Computed values

formula  space group  system  functional  remark  result  experiment
ordered In0.5Ga0.5S  R3m  -  PBE+D3(BJ)  doubtful  mean electronic dielectric constant ε_∞ 6.933; directionally averaged long-wavelength refractive index 2.633  -
Pb3ZrTi2O9  Cmmm  at 3 GPa  DFT-r2SCAN  -  longest Pb–X distance (X = first-shell neighbor) 3.001 Å; relative change in volume ΔV/V_0 -1.678 %  -
MgZn2O3  P63mc  -  MACE-MPA-0 (machine-learned potential)  -  formation energy -1.97 eV atom⁻¹  -
Ba3Ti2SnO9  P4/mmm  at 8 gigapascals  DFT-r2SCAN  -  effective mass of electrons 0.68 m_0  -
MnPd2As  Fm-3m  -  MACE-MPA-0 (machine-learned potential)  -  formation energy -0.24 eV atom⁻¹  -
GeSi2N4  R3m  -  r²SCAN+rVV10  -  computed lowest direct bandgap 3.150 eV  -
Zn3InGaO6  R3m  -  HSE03  -  computed energy gap 2.57 eV  Zn3InGaO6 (amorphous): optical gap = 2.95 eV (298 K, nominal target composition, film Zn content differs, Tauc plot)
YSc2GaN4  I4/mmm  -  DFT-r2SCAN  -  formation energy -1.51 eV atom⁻¹  -
MgZnO2  R3m  -  DFT (LDA)  -  computed lowest direct bandgap 1.646 eV  MgZnO2 (alloy, P63mc): band gap = 4.5 eV (film)
fcc Ca  -  uniaxially strained by -1% along [001]  RPBE  -  electronic density of states near the Fermi level (within about 0.2 eV) 1.317 states/eV per atom; elastic strain energy 0.106 meV/atom; uniaxial tensile stress (negative in compression) -0.078 GPa  -
YLuAl2O6  P-3m1  -  DFT-PBE  -  computed lowest direct bandgap 3.929 eV  -
InGa2Al2Sb5  Cm  (010) biaxial strain, ε = +1.6%  DFT-PBE  -  elastic strain energy 4.555 meV/atom; avg. in-plane stress (+ = tension) 1.440 GPa  -